Computed values

According to MACE-MPA-0+D3(BJ) (machine-learned potential), BaPbI in R-3m (+3% [11-20] uniaxial strain) has a mean atomic volume of 43 A^3/atom.
At the PET-OMAD-S (machine-learned potential) level, ordered W<sub>0.5</sub>Mo<sub>0.5</sub>Al in Cmmm shows a mean atomic volume of 15 A^3/atom.
At the LDA level, Pb<sub>2</sub>SrS<sub>3</sub> in P-3m1 shows a mean atomic volume of 26 A^3/atom.
Experiment gives CsPbBr3 (Pnma) a volume of 39.66 Å³/atom (293 K, diffraction). According to B3LYP, cesium lead tribromide in R-3c has a mean atomic volume of 44 A^3/atom.
According to PBEsol, Lu<sub>3</sub>HfPd<sub>4</sub> in Cm has a mean atomic volume of 20 A^3/atom.
At the r2SCAN level, YTaC2 in R-3m shows a mean atomic volume of 13 A^3/atom.
According to r2SCAN, CoCuIn<sub>3</sub> in P3m1 (biaxial ε<sub>∥</sub> = +2%, (11-20) plane) has a mean atomic volume of 18 A^3/atom.
According to r2SCAN, half-Heusler TiFeTe has a mean atomic volume of 17 A^3/atom.
According to TPSS, SrPdP in P6<sub>3</sub>/mmc has a mean atomic volume of 22 A^3/atom.
According to r2SCAN+rVV10, Ni<sub>5</sub>Al<sub>3</sub> in Cmmm has a mean atomic volume of 11 A^3/atom.
Measurements on unstrained NiPtF6 (R-3) find a volume of 12.00 Å³/atom (diffraction). According to r2SCAN, NiPtF<sub>6</sub> in R-3 (biaxial ε<sub>∥</sub> = -1.5%, (10-10) plane) has a mean atomic volume of 12 A^3/atom.
Measurements on CaAuIn2 (Cmcm) find a volume of 23.29 Å³/atom (diffraction). At the HSE06 level, CaAuIn<sub>2</sub> in Cmcm shows a mean atomic volume of 24 A^3/atom.